First-principles data

r2SCAN run on Cr4InNiSe8 (F-43m, #216), [001] axis strained uniaxially by +2.25% finished: V/N = 21.4 A^3/atom
PBEsol run on CaINSr (P63mc, #186) finished: V/N = 24.1 A^3/atom
HSE06+D3 run on GaO3Y (P4mm, #99) finished: V/N = 12.3 A^3/atom
r2SCAN run on TaPtSi (Pnma), +1.5% biaxial strain in the (001) plane, other dimensions held (remark: doubtful) finished: total energy per atom referenced to zero strain = 10.89 meV atom⁻¹
BLYP run on U3As4 (I-43d) finished: N(E) within ~0.4 eV of E_F = 1.840 states/eV per atom, spin polarization near E_F = 79.75 %, highest spin magnetic moment among all atomic sites = 1.931 Bohr magnetons; vs experiment: ordered moment = 1.85 μB (single crystal, for U, 4 K, magnetisation along the [111] easy axis)
rMS-RPBEl run on FeMn2Sn (P4/mmm, #123) (remark: doubtful) finished: E_f = -0.01 eV atom⁻¹
AM05 run on Co2Ge3Ti3W (Amm2, #38) finished: N(E) within ~0.2 eV of E_F = 0.619 states/eV per atom
M08-SO run on PbV2O6 (lead metavanadate) (Pmma, #51) finished: calculated direct band gap = 4.121 eV; vs experiment: PbV2O6 (Pnma): band gap = 2.6 eV
SG4 run on C3SiTa3Ti (R3m, #160) finished: N(E) within ~0.2 eV of E_F = 0.456 states/eV per atom
PBEsol run on CeAuOS (Cmme) finished: V/N = 17.5 A^3/atom
PET-OMat-S (machine-learned potential) run on Ta2Mo2AgCu3 (P4mm) finished: V/N = 15.5 A^3/atom
r2SCAN run on Al2As3B2N (Amm2, #38) finished: N(E) within ~0.2 eV of E_F = 0.122 states/eV per atom
PBEsol run on Cr2P (dichromium phosphide) (Fm-3m, #225) finished: magnetic moment per atom = 1.13 μ_B/atom
r2SCAN run on Al3Au2GaMn2Rh4Ti4 (Fmm2, #42), [010] axis strained uniaxially by -1.5% finished: N(E) within ~0.4 eV of E_F = 0.381 states/eV per atom, total energy per atom referenced to zero strain = 2.012 meV atom⁻¹, longitudinal stress in uniaxial tension (+) or compression (−) = -3.004 GPa
PBEsol run on Ni2Cu (P-3m1), +0.75% biaxial strain in the (0001) plane finished: V/N = 10.8 A^3/atom
PBEsol+SOC run on CsIrF6 (R-3m), +1.5% uniaxial strain along [0001] finished: calculated band gap = 0.39 eV